A (11-20) film of HfZrBiSb (about 10 Å thick) was studied in HSE03, where its calculated bandgap equals 0.0 eV.
the orthorhombic SiGe(010) surface (space group Fmmm, #69) (hydrogen-terminated film, 14.3 Å thick) was studied in DFT-HSE06, where its calculated bandgap equals 1.0 eV. In the lab, Si0.5Ge0.5 (alloy, amorphous) shows an optical gap of 1.45 eV (film, hydrogenated a-Si,Ge:H, about 50 at.% Ge, glow discharge, Tauc plot).
A (100) film of Ba₂TaAs₃ (film thickness ~13 Å, plane indexed on the ordered lattice, Bi replacing the outermost As atoms) was studied in DFT-r2SCAN, where its calculated bandgap equals 0.0 eV.
Within DFT (LDA), monoclinic IrNiCu₅ (space group Cm, #8) is found to have a calculated bandgap of 0.0 eV.
The (110) surface of Ca5Mg4Y (space group P4/mmm) (8.2 Å film) was studied in HSEsol, where its calculated bandgap equals 0.0 eV.
Within mTASK, the L12 Pt₃Sn(111) surface (4.6 Å thick film) is found to have a calculated bandgap of 0.0 eV.
K2TlPO4 (space group Imm2) was studied in HISS, where its calculated bandgap equals 5.6 eV.
Within DFT-HSE06, the cubic AuNiSb(110) surface (space group F4̄3m, #216) (4.2 Å thick film) is found to have a calculated bandgap of 0.0 eV.
Within PBEsol+D3, tetragonal BeCdSn₂P₄ (space group I4̄, #82) is found to have a calculated bandgap of 0.9 eV.
Within DFT-HSE06, the hexagonal Fe₃Pt(0001) surface (space group P6₃/mmc, #194) (10.6 Å thick film) is found to have a calculated bandgap of 0.0 eV.
Within DFT-PBEsol, the β-Mg₂Si(111) surface (3.7 Å thick film) is found to have a calculated bandgap of 0.8 eV. Experiment gives bulk Mg2Si (Fm-3m) a band gap of 0.77 eV (extrapolated to 0 K).
the monoclinic Cs₂CaCd₂S₄(010) surface (space group C2/m, #12) (8.4 Å thick film) was studied in DFT-PBEsol, where its calculated bandgap equals 1.5 eV.
A (11-20) film of RuB (ca. 7 Å thick, outermost ruthenium exchanged for osmium) was studied in DFT-HSE06, where its calculated bandgap equals 0.0 eV.
the trigonal CsInBiH(112̄0) surface (space group P3m1, #156) (7.1 Å thick film) was studied in AM05, where its calculated bandgap equals 1.0 eV.
Within GAM, the (100) surface of Sr3As2 (space group Immm) (13.7 Å film) is found to have a calculated bandgap of 0.0 eV.
Within DFT-HSE06, monoclinic BaSr₄SnS₆ (space group C2/m, #12) is found to have a calculated bandgap of 2.7 eV.
The (110) surface of Fe5CoNi4 (space group P4/mmm) (3.5 Å film) was studied in DFT-HSE06, where its calculated bandgap equals 0.0 eV.
Within rSCAN, the hexagonal Al₃AsSb₂(101̄0) surface (space group P6₃mc, #186) (3.7 Å thick film) is found to have a calculated bandgap of 1.9 eV.
tetragonal Ta₄WMn₅ (space group P4/mmm, #123) was studied in DFT-HSE06, where its calculated bandgap equals 0.0 eV.
Within DFT-HSE06, a (110) film of LaNi₃Zn₂ (film thickness ~12 Å, plane indexed on the ordered lattice, Cu replacing the outermost Ni atoms) is found to have a calculated bandgap of 0.0 eV.
The (110) surface of CuBi3O6 (space group P2/m) (12.6 Å film) was studied in DFT-HSE06, where its calculated bandgap equals 1.5 eV.
the monoclinic LaAuS₂(010) surface (space group C2/m, #12) (6.9 Å thick film) was studied in HSE03, where its calculated bandgap equals 2.1 eV.
the monoclinic Pd₈AuSn₂(110) surface (space group C2/m, #12) (7.8 Å thick film) was studied in HSEsol, where its calculated bandgap equals 0.0 eV.
Within optB88-vdW, the (10-10) surface of Hf2VN3 (space group P-3m1) (5.4 Å film) (remark: doubtful) is found to have a calculated bandgap of 0.0 eV.